DFT results

Task: estimate the DFT-PBE result for YAl5N6 (P3m1) (+4.5% biaxial strain in the (11-20) plane).
Answer: volume 12.6 Å3/atom

Task: estimate the DFT-PBE result for L10 PdPt (under biaxial strain of -0.75% in the (001) plane).
Answer: min. optical phonon freq. at Γ (imag. as negative) 138.1 cm-1

Task: estimate the MACE-MPA-0 (machine-learned potential) result for ordered Ti₀.₅Zr₀.₅O₂ (P4/nbm).
Answer: volume 10.9 Å3/atom

Task: estimate the PBE+D3(BJ) result for MgB₂I₈ (P-3m1).
Answer: volume 39.0 Å3/atom

Q: What does DFT-PBE give for InGa2SbAs2 (P3m1)?
A: The C44 is 26.07 GPa, the Poisson's ratio (Hill) is 0.257, the Vickers hardness H_V from an empirical formula is 4.368 GPa, the longitudinal sound velocity v_l (polycrystalline) is 4.106 km/s, the S-wave velocity of the polycrystalline material is 2.349 km/s and the Debye characteristic temperature from elastic data is 256.6 K.

Task: estimate the DFT-PBEsol result for In₃SbBi₂ (Pmm2) (remark: doubtful).
Answer: density of electronic states g(E) within roughly 0.4 eV on either side of the Fermi level 0.289 states/eV per atom

Q: What does DFT-PBE give for Nb₂TaHfN₄ (Pmm2) (under biaxial strain of -1% in the (001) plane)?
A: The density of electronic states g(E) within roughly 0.2 eV on either side of the Fermi level is 0.323 states/eV per atom.

Q: What does DFT-PBE give for ordered MgSe₀.₇₅S₀.₂₅ (Pm-3m)?
A: The bulk modulus B is 64 GPa.

Task: estimate the DFT-r2SCAN result for Al₈MoTi₃ (Amm2) (uniaxial strain ε = -0.75% along [100]).
Answer: volume 15.4 Å3/atom

Task: estimate the DFT-PBE result for ScBi2TiO6 (R3) (-1.5% biaxial strain in the (0001) plane).
Answer: ε_⊥ (normal to the (0001) plane) 1.936 %

Task: estimate the PW91 result for TaAs (P6₃/mmc).
Answer: density of electronic states g(E) within roughly 0.2 eV on either side of the Fermi level 0.300 states/eV per atom and average electron speed at the Fermi level 3.769 10⁵ m/s

Q: What does DFT-PBEsol give for MgLi₄ (C2/m)?
A: The minimum distance from Li to its nearest neighbors is 2.787 Å and the longest Li bond length in the first coordination shell is 3.740 Å.

Task: estimate the DFT (LDA) result for Co₃Fe₃Si₂ (R3m) (under biaxial strain of +1% in the (0001) plane).
Answer: density of electronic states g(E) within roughly 0.2 eV on either side of the Fermi level 0.785 states/eV per atom, spin polarization around the Fermi energy -34.56 %, largest on-site spin moment 2.508 μB, E(ε) − E(0) 3.117 meV/atom and direction-averaged in-plane stress σ_ip (positive for tension) 4.959 GPa

Q: What does rev-vdW-DF2 give for Ga₃Ge₂ (R-3m) (using the Sn₃Ge₂ cell parameters) (remark: doubtful: a control may not isolate what it is meant to, or may not be quite as described)?
A: The density of electronic states g(E) within roughly 0.2 eV on either side of the Fermi level is 0.378 states/eV per atom.

Q: What does EAM (force field) give for CsCl-type WTa?
A: The relative total energy (Amm2 phase taken as zero) is 17.68 meV/atom.

Task: estimate the DFT-PBEsol result for stannite SnZnCu₂S₄ (under biaxial strain of +2.25% in the (110) plane).
Answer: volume 20.0 Å3/atom
Experimentally, unstrained SnZnCu2S4 (I-4) has a volume of 20.02 Å³/atom (293 K, diffraction).

Q: What does DFT-r2SCAN give for Mg2ZnHgSTe3 (Pmm2) (-0.5% biaxial strain in the (001) plane)?
A: The directional harmonic mean hole mass ⟨1/m_h*⟩⁻¹ is 0.527 m0, the E(ε) − E(0) is 0.226 meV/atom and the direction-averaged in-plane stress σ_ip (positive for tension) is -0.242 GPa.

Q: What does MACE-MPA-0 (machine-learned potential) give for Pd₅Co₄Fe₃ (Pmmm) (remark: without LO-TO splitting)?
A: The highest-frequency Γ mode without LO–TO splitting is 214 cm-1.

Task: estimate the DFT-PBE result for Pb4SiIBr3 (P-43m).
Answer: volume 42.4 Å3/atom

Q: What does DFT-PBEsol give for δ′-NbN (P6₃/mmc) (at 20 GPa)?
A: The density of electronic states g(E) within roughly 0.2 eV on either side of the Fermi level is 0.187 states/eV per atom and the average electron speed at the Fermi level is 5.153 10⁵ m/s.

Task: estimate the DFT-PBE result for MoSnO₅ (Amm2) (remark: doubtful).
Answer: density of electronic states g(E) within roughly 0.2 eV on either side of the Fermi level 0.126 states/eV per atom

Q: What does PW91 give for epsilon-Fe2N-type W₂C?
A: The calculated bandgap is 0.00 eV.
Experiment gives W2C (hexagonal) a band gap of 0 eV (a metal, no gap).

Task: estimate the DFT-r2SCAN result for Bi₂Mg₃ (P-3m1) (using the Mg₃Sb₂ cell parameters) (remark: without LO-TO splitting).
Answer: highest-frequency Γ mode without LO–TO splitting 255 cm-1

Task: estimate the PBE+U result for W₂CrLiO₈ (C2/c).
Answer: formation enthalpy -2.29 eV per atom